At the DFT-PBE level, ordered In0.5Al0.5P in P-4m2 (ε_[100] = -3.6%, uniaxial) shows a calculated smallest direct gap of 1.406 eV. In the lab, In0.5Al0.5P (zincblende random alloy, F-43m) shows a smallest direct gap of 2.6 eV (film, low-temperature optical absorption).
At the PBE0 level, YPtAs in F-43m (remark: doubtful: the run may have ended in a false, metastable or unconverged electronic or spin state) shows a calculated smallest direct gap of 0.518 eV.
At the HSE06@PBE level, Ga2InN3 in P3m1 shows a calculated smallest direct gap of 1.547 eV.
According to DFT-PBEsol, ordered CdS0.5Te0.5 in P-4m2 (biaxially strained by +1.5% in the (001) plane) has a calculated smallest direct gap of 0.444 eV.
At the DFT-HSE06 level, ordered Mg0.5Zn0.5Te in P-4m2 ((001) plane strained biaxially by -4.5%, remaining dimensions unchanged) shows a calculated smallest direct gap of 2.823 eV.
At the DFT-HSE06 level, Ga3As2Sb in I-4m2 shows a calculated smallest direct gap of 0.895 eV.
According to GW (G₀W₀@PBE), c-BN has a calculated smallest direct gap of 11.06 eV. In the lab, BN (hexagonal (h-BN), P63/mmc) shows a smallest direct gap of 6.45 eV (film, doped, 300 K, photocurrent excitation spectroscopy).
According to GW (G₀W₀@PBEsol), zinc-blende OZn has a calculated smallest direct gap of 1.826 eV. In the lab, it shows a band gap of 3.27 eV (zinc blende).